DFT results

Task: estimate the r2SCAN result for SbPO$_{4}$ (antimony phosphate) in P2$_{1}$/m, monoclinic.
Answer: volume 14.0 Å³ per atom

Task: estimate the HSE06 result for TlTaWO$_{6}$ in Imma, orthorhombic.
Answer: computed least direct gap 4.36 eV

Q: What does PBEsol, harmonic give for ZrGe in Fm-3m?
A: The lowest optical phonon at Γ (negative if imaginary) by PBEsol is 252 cm⁻¹, the highest phonon at Γ without the LO shift by PBEsol is 252 cm⁻¹, the lowest phonon among the waves that double the cell (negative if imaginary) by PBEsol is 98 cm⁻¹, the most imaginary phonon (negative, or 0 if there is none) by PBEsol is 0 cm⁻¹, the top of the phonon spectrum by PBEsol is 252 cm⁻¹ and the mean phonon frequency by PBEsol is 181 cm⁻¹.

Q: What does the learned potential PET-MAD, at its own relaxed structure and not DFT's give for Sc$_{3}$Cu in P4/mmm, tetragonal?
A: The volume in a learned potential, at its own relaxed structure is 21.17 Å³ per atom, the formation energy in a learned potential, at its own relaxed structures is -0.106 eV per atom and the energy above rivals in a learned potential, at its own relaxed structures is 54 meV per atom.

Q: What does r2SCAN give for HgPbP14 in Pnma?
A: The volume is 22.5 Å³ per atom.
In experiments on it, the volume is 21.27 Å³/atom (diffraction).

Q: What does r2SCAN give for TiMoSi4 in F222?
A: The energy of formation is -0.47 eV per atom.

Q: What does r2SCAN with spin-orbit coupling give for PbP in R3m, rhombohedral?
A: The inversion energy by r2SCAN (negative if inverted) is 0.40 eV.

Task: estimate the r2SCAN+rVV10 result for Tl$_{2}$(IO$_{3}$)$_{3}$ in P$\bar{1}$, triclinic.
Answer: energy of formation -0.54 eV per atom

Q: What does r2SCAN give for CaCd2In in Fm-3m?
A: The volume is 24.0 Å³ per atom.

Task: estimate the HSE06 result for LaAsO4 in I41/a.
Answer: computed least direct gap 6.28 eV

Task: estimate the r2SCAN+D4, averaged at 300 K result for LuCl3 in P63/mmc.
Answer: mean hole mass 1.92 mₑ

Task: estimate the r2SCAN result for ScNb3Ru4 in Im-3m.
Answer: energy of formation -0.40 eV per atom

Task: estimate the HSE06 result for Th2N2Te in I4/mmm.
Answer: computed band gap 2.35 eV

Task: estimate the r2SCAN result for PrMg$_{2}$P$_{2}$ in P$\bar{3}$m1, trigonal.
Answer: volume 21.8 Å³ per atom

Task: estimate the r2SCAN result for Zr$_{3}$NiO in Cmcm, orthorhombic.
Answer: resistivity at 300 K 68.4 μΩ cm

Q: What does r2SCAN+rVV10 give for KTlCl$_{2}$ in I4/mmm, tetragonal?
A: The energy of formation is -1.73 eV per atom.

Q: What does Boltzmann transport with scattering in proportion to the density of states (r2SCAN's bands fitted to HSE06's, with spin-orbit coupling) give for LiLuTe$_{2}$ in P$\bar{3}$m1, trigonal (temperature: 600, bands: hse06, doping: 20)?
A: The Seebeck coefficient with 10²⁰ electrons per cm³ at 600 K, with scattering in proportion to the density of states is -198 μV/K and the Seebeck coefficient with 10²⁰ holes per cm³ at 600 K, with scattering in proportion to the density of states is 99 μV/K.

Task: estimate the r2SCAN result for In2S3 in I41/amd.
Answer: electronic permittivity 6.35
In the lab, it shows an electronic permittivity of 6.5.

Q: What does HSE06 give for Tl3MoO4(HTeO3)·2H2O in P1?
A: The computed band gap is 4.04 eV.

Q: What does r2SCAN give for ZnTe (zinc telluride) in F$\bar{4}$3m, cubic?
A: The energy of formation is -0.57 eV per atom.
Experimentally, it has a formation enthalpy of -117.57 kJ/mol, or -0.60927 eV/atom.

Q: What does r2SCAN give for AlB$_{2}$ (aluminum diboride) in P6/mmm, hexagonal?
A: The depth of absorption at 30.4 nm by TDDFT is 75.4 nm, the depth of absorption at 58.4 nm by TDDFT is 11.5 nm, the reflectance at 30.4 nm by TDDFT is 0.76 % and the reflectance at 58.4 nm by TDDFT is 31.8 %.

Q: What does r2SCAN give for LaAgO$_{3}$ in Pnma, orthorhombic?
A: The density is 6.87 g/cm³, the energy above competing phases is 58 meV/atom and the cohesive energy is 5.00 eV/atom.

Q: What does a learned potential, on a structure that the potential relaxed and DFT didn't give for MgSiB in P$\bar{6}$m2, hexagonal?
A: The volume by a learned potential, on a structure that it relaxed and DFT didn't is 13.70 Å³ per atom, the formation energy by a learned potential, on a structure that it relaxed and DFT didn't is 0.026 eV per atom and the energy above rivals by a learned potential, on a structure that it relaxed and DFT didn't is 173 meV per atom.

Task: estimate the rev-vdW-DF2 result for NH4In2I3 in P3m1.
Answer: density 4.63 g/cm³